Compound & Space group & System & measured & Theory & Remark & Highest optical phonon frequency at Γ [cm^-1] \\
\hline
Ta2C & R-3m & - & - & PBEsol & without LO-TO splitting & 688 \\
nickel silicide Ni3Si & Pm-3m, #221 & +2.4% biaxial strain parallel to (111) & - & GFN1-xTB (tight binding) & without LO-TO splitting & 157 \\
Ge4Si3C3 & R3m, #160 & - & - & GFN1-xTB (tight binding) & without LO-TO splitting & 881 \\
CsCl-type RuAl & - & -1.5% strain applied along the [001] axis & - & PBEsol & without LO-TO splitting & 327 \\
ordered Si0.5Ge0.5 & P63/mmc, #194 & +2.4% strain applied along the [11-20] axis & Si0.5Ge0.5 (diamond-type random alloy, Fd-3m): highest zone-centre phonon = 490 cm⁻¹ (film, 300 K, Raman scattering) & PBEsol & without LO-TO splitting & 470 \\
SrN2 & I4/mmm & - & - & PBE & without LO-TO splitting & 1474 \\
GeSi2O6 & C2, #5 & same cell size and shape as SnSi2O6 & - & PBE & without LO-TO splitting & 1114 \\
lead germanide PbGe3 & P3m1, #156 & same cell size and shape as SnGe3 & - & SevenNet-l3i5 (machine-learned potential) & without LO-TO splitting & 241 \\
ordered Zr0.5Ti0.5S2 & P-3m1, #164 & +2% biaxial strain parallel to (0001) & - & PBE+D3(BJ) & without LO-TO splitting & 352 \\
zinc chloride ZnCl2 & - & sheet & - & MACE-MPA-0+D3(BJ) (machine-learned potential) & without LO-TO splitting & 268 \\
copper chromium sulfide CuCrS2 & R3m, #160 & +1% biaxial strain parallel to (0001) & - & r2SCAN & without LO-TO splitting & 404 \\
ω-Zr & P6/mmm & - & - & PBEsol & without LO-TO splitting & 152 \\